Task: estimate the HSE06 result for PtSr8Si2O14 (C2, No. 5).
Answer: HSE06 Fermi surface complexity factor for electrons 2.7, HSE06 electron effective mass along the lightest direction 1.10 m₀, smallest HSE06 direct gap between the first and second conduction bands near the band edge 0.65 eV, assured n-type complexity factor calculated with the HSE06 hybrid functional 2.1, assured HSE06 electron DOS effective mass 4.36 m₀ and smallest vertical energy difference, up to 5 eV, between the electron band and the next band near the conduction band edge in HSE06 0.65 eV

Task: estimate the PBEsol result for the zirconium telluride Zr3Te (I-4, No. 82).
Answer: bulk modulus B 116 GPa

Q: What does r2SCAN+rVV10 give for LuTa3O9 (P21/m)?
A: The volume per atom is 12.1 A^3/atom.

Task: estimate the r2SCAN result for defect chalcopyrite Ga2ZnTe4.
Answer: bulk modulus B 35 GPa
In experiments on Ga2ZnTe4 (alloy, I-42m), the bulk modulus is 39.8 GPa (295 K, diamond-anvil X-ray diffraction to 12.1 GPa).

Task: estimate the r2SCAN result for CuLi2PS4 (I-4, No. 82).
Answer: bulk modulus B 48 GPa

Q: What does r2SCAN give for the (10-10) surface of hcp Zn (P63/mmc)?
A: The work function Φ is 4.23 eV.
When Zn (hcp, P63/mmc) is measured, the work function is 4.3 eV.

Q: What does r2SCAN give for Cu4Sn (I4/m)?
A: The bulk modulus B is 133 GPa.

Task: estimate the r2SCAN result for intermetallic Mn2Pd3Sn (C2/m, No. 12).
Answer: modulus of rigidity 44 GPa and Young's modulus 120 GPa

Task: estimate the r2SCAN+rVV10 result for RhAu4 (I4/m).
Answer: volume per atom 16.5 A^3/atom

Q: What does r2SCAN give for the gadolinium tantalum germanide GdTaGe (P4/nmm, No. 129)?
A: The largest local moment is 7.27 μ_B, the volume magnetization μ_0M is 1.40 T, the absolute value of the spin polarization at E_F is 38 % and the energy of the lowest non-ferromagnetic order relative to the ferromagnetic state is 14 meV per magnetic atom.

Task: estimate the r2SCAN result for the (102) face of calcium magnesium oxide CaMgO2 (Pnma, No. 62).
Answer: VBM depth below vacuum 4.01 eV

Q: What does HSE06 with spin-orbit coupling give for LiTaTeO6 (R3)?
A: The offset of the lowest direct bandgap above the fundamental bandgap (HSE06 hybrid functional with spin–orbit interaction) is 0.31 eV and the spin–orbit lowering of the HSE06 gap E_g is 0.00 eV.